DFT results

cadmium zinc titanium selenide CdZnTiSe4 [I-4] by PET-OMAD-S (machine-learned potential) => bulk modulus 30 GPa
HfZrTiN3 [P3m1] by PET-OMAD-S (machine-learned potential) => bulk modulus 248 GPa
intermetallic YTaReZn [F-43m] by MACE-MPA-0 (machine-learned potential) => bulk modulus 146 GPa
hcp aluminum [P63/mmc] by GGA-PBE => bulk modulus 77 GPa [observed: Al (Fm-3m): bulk modulus = 76 GPa (polycrystal, average value)]
GaB2N2P [P3m1] by MACE-MPA-0 (machine-learned potential) => bulk modulus 183 GPa
intermetallic CoAg3 [R-3m] by MACE-MPA-0 (machine-learned potential) => bulk modulus 99 GPa
B2 CoFe [Pm-3m] by LDA => bulk modulus 247 GPa [observed: bulk modulus = 188 GPa (300 K)]
S (sulfur) [P3121] by GGA-PBE => bulk modulus 6 GPa [observed: S (orthorhombic, Fddd): bulk modulus = 7.7 GPa]
lutetium gallium aluminum oxide LuGa2AlO6 [R3] by GGA-PBE => bulk modulus 172 GPa
CSi9 [I-4] by SevenNet-0 (machine-learned potential) => bulk modulus 92 GPa
barium lead titanium oxide Ba2PbTi3O9 [Cmm2] by MACE-MPA-0 (machine-learned potential) => bulk modulus 71 GPa
yttrium aluminum nitride YAlN2 [R-3m] by GGA-PBE => bulk modulus 186 GPa
B2 TiCo by GGA-PBE => bulk modulus 166 GPa [observed: bulk modulus = 154 GPa]
niobium tantalum boride NbTaB2 [P4/mmm], on the lattice of NbTaC2 by PET-MAD-S 1.6 (machine-learned potential) => bulk modulus 275 GPa
TaCd3 [Pm-3m] by GGA-PBE => bulk modulus 101 GPa
hafnium zirconium chromium nitride HfZrCrN3 [P3m1] by MACE-MPA-0 (machine-learned potential) => bulk modulus 231 GPa